Simulation summary

When GaP0.5As0.5 (alloy, F-43m) is measured, the smallest direct gap is 2.04 eV (polycrystal, 1e+17 carriers per cm³, 300 K, electroreflectance). ordered GaP$_{0.5}$As$_{0.5}$ (Pmn2$_1$, orthorhombic) was studied in WC, where its calculated minimum direct band gap equals 0.967 eV.
B$_3$P$_2$Sb (P3m1, trigonal) was studied in HSEsol, where its calculated minimum direct band gap equals 1.879 eV.
Within PBEsol, PbCd$_2$SeTe$_2$ (Cm, monoclinic) is found to have a calculated minimum direct band gap of 1.445 eV.
CsRb3H4Se4 (P1) was studied in MGGAC, where its calculated minimum direct band gap equals 3.927 eV.
Within r2SCAN0, ordered Cd$_{0.75}$Mg$_{0.25}$Se (I$\bar{4}$2m, tetragonal) is found to have a calculated minimum direct band gap of 2.973 eV.
Within N12, BeS (P-3m1) (-2% biaxial strain in the (0001) plane) is found to have a calculated minimum direct band gap of 5.068 eV.
Within HSE06, CdB$_2$PbO$_6$ (R$\bar{3}$, rhombohedral) (+2.4% biaxial strain in the (10-10) plane) is found to have a calculated minimum direct band gap of 3.165 eV.
Within r2SCAN, CdMg$_3$ZnS$_2$Te$_3$ (Cm, monoclinic) (-2.4% biaxial strain in the (001) plane, other dimensions held) is found to have a calculated minimum direct band gap of 1.892 eV.
RbCdBiI$_6$ (P312, trigonal) (at 4.5 GPa) was studied in DD-PBE0, where its calculated minimum direct band gap equals 3.755 eV.
Within r2SCAN, chalcopyrite Ga$_{0.5}$Al$_{0.5}$As (I$\bar{4}$2d, tetragonal) is found to have a calculated minimum direct band gap of 1.796 eV.
Within HSE06, K$_2$MgBrClI$_2$ (Immm, orthorhombic) is found to have a calculated minimum direct band gap of 4.552 eV.
TeS (P1) (-3% biaxial strain in the (001) plane, other dimensions held) was studied in PBEsol, where its calculated minimum direct band gap equals 0.554 eV.
Within HSE06, KSrHgAs (F$\bar{4}$3m, cubic) is found to have a calculated minimum direct band gap of 1.282 eV.
AgGaGeSeS3 (P1) was studied in r2SCANh, where its calculated minimum direct band gap equals 2.937 eV.
Within TPSSh, ScInAl$_2$N$_4$ (C2/m, monoclinic) (+1% biaxial strain in the (001) plane) is found to have a calculated minimum direct band gap of 2.834 eV.
LiN$_3$ (I4/mcm, tetragonal) was studied in DD-RSH-CAM, where its calculated minimum direct band gap equals 6.414 eV.
Within r2SCAN0, Sr2ZnO3 (Immm) is found to have a calculated minimum direct band gap of 3.450 eV.
In experiments on Ag2CdSiS4 (Pmn21), the band gap is 2.56 eV (powder, diffuse reflectance). Ag2CdSiS4 (Pmn21) was studied in PBEsol+D3, where its calculated minimum direct band gap equals 1.285 eV.
Within HSE06, In$_2$Al$_2$P$_3$Sb (Amm2, orthorhombic) is found to have a calculated minimum direct band gap of 1.278 eV.
Experiment gives BeO (wurtzite, P63mc) a band gap of 10.59 eV. Within r2SCAN0, BeO (I4/m) is found to have a calculated minimum direct band gap of 9.407 eV.
ordered Ba$_{0.5}$Sr$_{0.5}$O$_2$ (Cmmm, orthorhombic) was studied in BEEF-vdW, where its calculated minimum direct band gap equals 3.010 eV.
Within r2SCAN, MgSnO$_3$ (C2/m, monoclinic) is found to have a calculated minimum direct band gap of 2.990 eV.
Sr4Ti3O10 (I4/mmm) (-1% biaxial strain in the (001) plane) was studied in LC-ωPBE+SOC, where its calculated minimum direct band gap equals 8.876 eV.
ScInSe$_3$ (P2$_1$/m, monoclinic) was studied in PBEsol, where its calculated minimum direct band gap equals 1.024 eV.
Within HSE06, SrCo2P2 (P3221) is found to have a calculated minimum direct band gap of 0.887 eV.
Within DD-r2SCANH, Ra$_2$LaSbO$_6$ (R$\bar{3}$, rhombohedral) is found to have a calculated minimum direct band gap of 6.815 eV.
Hf3PtSe8 (P-3m1) (+1.6% biaxial strain in the (0001) plane, other dimensions held) was studied in rVV10, where its calculated minimum direct band gap equals 0.912 eV.
In experiments on unstrained SnS2 (CdI2 type, P-3m1), the smallest direct gap is 2.88 eV (single crystal, forbidden direct transitions, optical absorption). 4H-SnS$_2$ (+2.25% shear strain between [1-100] and [0001]) was studied in HSE06+D3(BJ), where its calculated minimum direct band gap equals 2.408 eV.
Within DSH, ordered Mg$_{0.5}$Zn$_{0.5}$S (I$\bar{4}$2d, tetragonal) is found to have a calculated minimum direct band gap of 4.607 eV.
Within HSE06, Sr$_2$SeF$_2$ (I4/mmm, tetragonal) is found to have a calculated minimum direct band gap of 4.249 eV and a directional harmonic mean hole mass ⟨1/m$_h$*⟩⁻¹ of 0.819 m0.
Measurements on Mg0.4Zn0.6O (alloy, wurtzite, P63mc) find an optical gap of 4.35 eV (film, 298 K, approximate, excitonic absorption edge, barrier layers, optical transmittance). Within LDA+U, ordered Mg$_{0.4}$Zn$_{0.6}$O (R3m, rhombohedral) is found to have a calculated minimum direct band gap of 1.808 eV.
Within HSE06, HfTi$_2$GeO$_8$ (Pmmm, orthorhombic) is found to have a calculated minimum direct band gap of 2.943 eV.